{"formula": "Ti2V2C3", "sg": "C2/m", "xc": "DFT (r2SCAN)", "ΔE_f [eV per atom]": -0.82}
{"formula": "YFeO3", "sg": "R-3c", "xc": "r²SCAN+U", "ΔE_f [eV per atom]": -2.80}
{"formula": "Ba3Nb16O23", "sg": "Cmmm", "xc": "DFT (r2SCAN)", "ΔE_f [eV per atom]": -2.63}
{"formula": "Rb2GeTeO6", "sg": "Fm-3m", "xc": "DFT (r2SCAN)", "ΔE_f [eV per atom]": -1.34}
{"formula": "Sr2Ca2Sb2O", "sg": "I4/mmm", "xc": "hybrid DFT (HSE06)", "ΔE_f [eV per atom]": -1.78}
{"formula": "scandium phosphate", "sg": "Cmcm", "xc": "r²SCAN+U", "ΔE_f [eV per atom]": -3.20}
{"formula": "V2N", "sg": "P-3m1", "xc": "DFT (r2SCAN)", "ΔE_f [eV per atom]": -1.04, "observed": "V2N (P-31m): formation enthalpy -264.5 kJ/mol (298 K)"}
{"formula": "zinc-blende boron phosphide", "sg": "F-43m", "xc": "DFT (r2SCAN)", "ΔE_f [eV per atom]": -0.48, "observed": "formation enthalpy -115.5 kJ/mol (298 K, fluorine combustion calorimetry)"}